SnZrS₄ (space group #164) | optB88-vdW | volume 23.0 Å³ per atom
NaAsF4 (space group R-3m) | PBE | volume 13.0 Å³ per atom
YBr3 (space group Pm-3m) | PBEsol | volume 41.8 Å³ per atom
Ba2ZrTiO6 (space group P4/mmm) | PBEsol | volume 13.6 Å³ per atom
gamma-Mg₂SiO₄ | PBE | volume 9.6 Å³ per atom [experiment: volume = 9.36 Å³/atom (diffraction)]
InSb (space group Pmmn), -0.75% uniaxial strain along [100] | PET-OMAD-S (machine-learned potential) | volume 26.6 Å³ per atom [experiment: unstrained InSb (F-43m): volume = 33.98 Å³/atom (diffraction)]
Au2HgGeS4 (space group I-42m) | MACE-MPA-0 (machine-learned potential) | volume 23.4 Å³ per atom
TaNb4N5 (space group P-6m2), -1% uniaxial strain along [11-20] | PET-OMat-S (machine-learned potential) | volume 11.0 Å³ per atom
Hf2SSe3 (space group P3m1) | PBE+D3(BJ) | volume 23.5 Å³ per atom
Cu3Ge (space group P-6m2), +0.75% biaxial strain in the (0001) plane | PBEsol | volume 13.0 Å³ per atom
ZrCoO₃ (space group #161) | PBE+U (remark: doubtful: the run may have ended in a false, metastable or unconverged electronic or spin state) | volume 11.7 Å³ per atom
Ta2GeSn (space group P3m1) | PBEsol | volume 22.0 Å³ per atom
Hf2Ti2MoN5 (space group R3m) | PBE | volume 10.6 Å³ per atom
Ga₂Al₂NP₃ (space group #160), external pressure of 1.5 GPa | MACE-MPA-0 (machine-learned potential) | volume 18.3 Å³ per atom
ZnMgO₂ (space group #166) | rSCAN | volume 9.5 Å³ per atom
CSi₁₅ (space group #38) | PBEsol | volume 18.6 Å³ per atom
GaBP2 (space group R3m) | LDA | volume 15.6 Å³ per atom
SnGe (space group #119) | PBEsol | volume 22.6 Å³ per atom
Zn₃CdO₄ (space group #6), -1% uniaxial strain parallel to [010] | MACE-MPA-0 (machine-learned potential) | volume 13.4 Å³ per atom
Mg4SnSiO8 (space group F-43m), -0.8% biaxial strain in the (001) plane | SevenNet-0 (machine-learned potential) | volume 10.6 Å³ per atom
Ge2BiSbS5 (space group R3m), -0.8% uniaxial strain along [0001] | rev-vdW-DF2 | volume 23.3 Å³ per atom
Ga₂InPAs₂ (space group #44) | PET-OMAD-S (machine-learned potential) | volume 23.5 Å³ per atom
NbTa₃N₄O₄ (space group #8), biaxially strained by -2% in the (100) plane | PBE | volume 13.5 Å³ per atom
SnGe₂Se₃ (space group #139) | LDA | volume 22.7 Å³ per atom
BaSrTiSnO6 (space group P4/nmm) | PBE (remark: doubtful: the cells may differ in a second way, such as a distortion that only some of them made, so their differences needn't come from the stated change) | volume 13.5 Å³ per atom
SnFeRu₂ (space group #225) | LDA | volume 14.1 Å³ per atom [experiment: volume = 14.91 Å³/atom (diffraction)]
AlSc₂N₃ (space group #139) | r2SCAN | volume 10.5 Å³ per atom
Co2Si (space group P63/mmc) | PBEsol | volume 10.3 Å³ per atom [experiment: Co2Si (Pnma): volume = 10.89 Å³/atom (diffraction)]
TiZr₂Hf₂N₅ (space group #166), biaxially strained by -1% in the (0001) plane | PBEsol | volume 11.0 Å³ per atom
TcN (space group #221), external pressure of 6 GPa | PBEsol | volume 10.5 Å³ per atom
WSSe (space group #187) | LDA | volume 18.3 Å³ per atom
HAuO₂ (space group #205) | PBEsol | volume 9.3 Å³ per atom